KTeOF3 (P42/n): theory against experiment

Volume. Calculations give 16.7 Å³/atom with r²SCAN. In the lab it is 16.71 Å³/atom (diffraction).